We ran PBEsol on In4P3As in Cm and found that its calculated band gap is 0.3 eV.
When cubic InAu$_2$Sn in F-43m is calculated with r2SCAN, the calculated band gap is 0.0 eV.
When trigonal AuCuSn$_2$ in P-3m1 (uniaxially strained by +1.5% along [1-100], zero transverse strain) is calculated with LDA, the calculated band gap is 0.0 eV.
When rhombohedral In$_5$AlN$_6$ in R3 is calculated with HSE06@PBE, the calculated band gap is 1.0 eV.
We ran optB88-vdW on a free-standing 2D crystal of ordered W$_{0.5}$Mo$_{0.5}$Se$_2$ and found that its calculated band gap is 1.4 eV.
We ran PBE on monoclinic YInGa$_4$Al$_2$N$_8$ in Pm (+2.4% strain applied along the [100] axis) and found that its calculated band gap is 1.4 eV.
When NaSbS2 in R-3m is calculated with GW (G₀W₀@PBE), the calculated band gap is 1.6 eV. As measured, NaSbS2 (monoclinic, C2/c) has a band gap of 1.73 eV (powder, 300 K, UV-Vis diffuse reflectance).
When rhombohedral ZnCdGaAl$_3$O$_8$ in R3m is calculated with r2SCAN+D3(BJ), the calculated band gap is 3.6 eV.
When monoclinic BiSb$_3$Te$_6$ in Cm (-2.4% biaxial strain parallel to (100)) is calculated with LDA, the calculated band gap is 0.0 eV. As measured, unstrained BiSb3Te6 (alloy, R-3m) has a band gap of 0.17 eV (FTIR absorption edge).
We ran HSE06@PBE on wurtzite ZnS in P63mc (+1% uniaxial strain along [0001], other dimensions held) and found that its calculated band gap is 3.1 eV. In experiments on unstrained ZnS (2H, P63mc), the band gap is 3.91 eV (2 K, gap at Gamma).
When 4H-SiC in P6$_3$mc (-1.5% biaxial strain parallel to (0001)) is calculated with GW (G₀W₀@PBEsol), the calculated band gap is 3.0 eV. In the lab, unstrained SiC (4H, P63mc) shows a band gap of 3.26 eV (indirect).
When InGaSe2 in P3m1 (-1.5% uniaxial strain along [11-20]) is calculated with LDA, the calculated band gap is 0.3 eV.
When tetragonal BaCoFeAs$_2$ in I-4m2 is calculated with PW91, the calculated band gap is 0.0 eV.
We ran PBEsol+D3(BJ) on AgAlO2 in P63/mmc (+1% biaxial strain in the (0001) plane) and found that its calculated band gap is 1.6 eV. Measurements on unstrained AgAlO2 (orthorhombic β, Pna21) find a band gap of 2.95 eV.
We ran LDA on PbSi5C5Sn in P3m1 (at 1 GPa) and found that its calculated band gap is 0.0 eV.
When trigonal HfSiC$_2$ in P3m1 is calculated with HSEsol, the calculated band gap is 1.5 eV.
We ran PBEsol on KAg2Cl3 in Immm (on the lattice of KNa2Cl3) and found that its calculated band gap is 1.5 eV.
We ran PBEsol on Ga2Al2SnO8 in C2/m (+2% biaxial strain in the (100) plane, other dimensions held) and found that its calculated band gap is 2.5 eV.
When BaPbZr2O6 in Pmm2 is calculated with HSE06@PBE, the calculated band gap is 4.9 eV.
When cubic ordered Sc$_{0.5}$Al$_{0.5}$N in Fd-3m is calculated with PBE, the calculated band gap is 0.8 eV.
We ran HSE06@PBE on a free-standing 2D crystal of WSSe (in-plane strain: -1.2%, biaxial) and found that its calculated band gap is 2.3 eV.
When trigonal ordered Mg$_{0.5}$Zn$_{0.5}$O in P3m1 is calculated with revPBE, the calculated band gap is 1.8 eV. In the lab, Mg0.5Zn0.5O (alloy) shows a band gap of 4.5 eV (film).
We ran PBEsol on LiNbBr3 in P63/mmc and found that its calculated band gap is 0.0 eV.
We ran LDA on Cd2HgSTe2 in Imm2 (-1.6% uniaxial strain along [001]) (remark: doubtful: the gap is so narrow that the bands may be crossed or inverted) and found that its calculated band gap is 0.1 eV.
When K4P3Cl3 in Cm is calculated with PBE, the calculated band gap is 1.9 eV.
We ran r2SCAN on zinc-blende GaSb in F-43m and found that its calculated band gap is 0.4 eV. Experimentally, it has a band gap of 0.8 eV (80 K, optical absorption edge).
We ran r2SCAN on thortveitite-type Mg2As2O7 in C2/m (-1.6% uniaxial strain along [100]) and found that its calculated band gap is 3.9 eV.
We ran PBE0@PBE on monoclinic In$_3$Ga$_2$Al$_3$P$_8$ in Cm (+1.5% biaxial strain in (001), no Poisson relaxation) and found that its calculated band gap is 2.7 eV.
We ran PBE+D3 on stannite-type Cu$_2$HgSnS$_4$ and found that its calculated band gap is 0.0 eV. Experimentally, Cu2HgSnS4 (I-42m) has a band gap of 0.9 eV (powder, diffuse reflectance).
When tetragonal Co$_2$HfGa$_2$ in I4/mmm is calculated with LDA, the calculated band gap is 0.0 eV.
When Sr3ZrRuO7 in I4mm is calculated with HSE06, the calculated band gap is 0.0 eV.
We ran HSE06 on vacancy-ordered double perovskite Cs2PdI6 (ε_[110] = -2%, uniaxial) and found that its calculated band gap is 0.3 eV.